DFT results

RPBE gives a 2D sheet of gallium monosulfide (uniaxial ΔL/L0 = -0.5% along the in-plane direction orthogonal to a shortest lattice vector) an E_vac − E_VBM of 6.04 eV.
WC gives CdCu (space group Amm2) (on the lattice of AuCu) an electronic density of states near the Fermi level (within about 0.2 eV) of 0.301 states/eV per atom and a ⟨vF⟩ of 12.46 10⁵ m/s.
GLLB-SC gives Tl2TeCl6 (space group No. 225) (+2% strain along the [001] axis, no transverse cell relaxation) a mh* (harmonic average over directions) of 2.637 m_e.
vdW-DF-cx predicts that Cu2CN2 (space group I4/mmm) (-2.25% biaxial strain in the (100) plane) has a volume of 12.0 Å³/atom.
MACE-MPA-0 (machine-learned potential) predicts that Fe3Pt5 (space group Pm) has a G_VRH of 71.28 GPa, a VRH Young's modulus of 192.6 GPa, a Hill-averaged Poisson ratio of 0.351, a longitudinal wave speed cL in a polycrystal of 4.368 km s⁻¹, a transverse acoustic velocity vT in polycrystalline form of 2.092 km s⁻¹ and an elastic-constant Debye temperature TD of 286.8 K.
revTPSS predicts that TaWN2 (space group No. 123) has a volume of 10.4 Å³/atom.
HSE06 predicts that CsRe2O6 (space group Fd-3m) has a calculated bandgap of 0.00 eV.
PBE0@PBE predicts that Mg2STe (space group P3m1) (+2% biaxial strain in the (11-20) plane) has a calculated minimum direct band gap of 2.785 eV.
GGA-PBEsol predicts that La4Ni3O10 (space group I4/mmm) has a volume of 11.6 Å³/atom. Experiment gives La4Ni3O10 (Cmce) a volume of 12.16 Å³/atom (diffraction).
PBE+D3(BJ) predicts that TiSn3S5Se3 (space group No. 156) (uniaxially strained by -2.4% along [1-100]) (remark: doubtful: the gap is so narrow that the bands may be crossed or inverted) has a calculated minimum direct band gap of 0.235 eV.
GFN1-xTB (tight binding) predicts that SnSi5C6 (space group No. 156) ((0001)-plane biaxial strain: -1.2%) has a conduction-band effective mass of 0.87 m_e.
WC predicts that LaBiFe2O6 (space group No. 155) (NM calculation) (remark: doubtful: it includes the strain energy of another functional's geometry) has an energy relative to the ferromagnetically initialized state of 424.5 meV per Fe atom.
GGA-PBE gives ordered Ge2.5Si0.5N4 (space group No. 6) (+2% strain along the [001] axis, no transverse cell relaxation) a conduction-band effective mass of 0.26 m_e.
MACE-MPA-0 (machine-learned potential) predicts that ScCuMn2S4 (space group No. 123) (pressure: 8 GPa) has a volume of 14.8 Å³/atom.
GGA-PBEsol predicts that InN (space group P-6m2) has an electronic density of states near the Fermi level (within about 0.2 eV) of 0.169 states/eV per atom, a ⟨vF⟩ of 4.104 10⁵ m/s and an energy difference ΔE with respect to the wurtzite phase of 538.4 meV/atom.
PET-OMat-S (machine-learned potential) gives Ru4IrNi3 (space group Fmm2) an E_f of 0.11 eV atom⁻¹.
GGA-PBE gives a 2D sheet of cadmium diiodide an E_vac − E_VBM of 6.41 eV.
vdW-DF-cx gives ordered GaTe0.25Se0.75 (space group No. 156) (+2.4% strain along the [11-20] axis, no transverse cell relaxation) (remark: doubtful: the gap is so narrow that the bands may be inverted) a mh* (harmonic average over directions) of 0.118 m_e.
r²SCAN gives Pb2Se2VO8Cl (space group No. 4) (+1.5% shear, axes [010] and [100]) (remark: doubtful) a mh* (harmonic average over directions) of 3.648 m_e.
r2SCAN+D4 gives Li3AsO4 (space group Pmn21) (+1% biaxial strain in the (001) plane) a conduction-band effective mass of 0.59 m_e.
r2SCAN+rVV10 gives Co2PtAl4 (space group No. 8) (using the Co2NiAl4 cell parameters) an electronic density of states near the Fermi level (within about 0.2 eV) of 0.343 states/eV per atom, a spin polarization near the Fermi level of -23.82 % and a largest atomic spin magnetic moment of 0.934 μ_B.
PBE+D4 gives Cd5ZnS3Se3 (space group No. 156) ((0001)-plane biaxial strain: -0.5%) a volume of 26.0 Å³/atom.
GGA-PBEsol predicts that In4Al3P3As4 (space group R3m) (+1% biaxial strain in the (0001) plane) has a mh* (harmonic average over directions) of 0.141 m_e, a strain energy per atom of 2.093 meV/atom and an average in-plane stress (tensile positive) of 1.362 GPa.
PET-OMat-S (machine-learned potential) predicts that ordered MgS0.5Se0.25Te0.25 (space group No. 156) has a G_VRH of 14.92 GPa, a VRH Young's modulus of 40.28 GPa, a C11 of 66.42 GPa, a C12 of 35.84 GPa, a C13 of 33.29 GPa and a C33 of 65.37 GPa.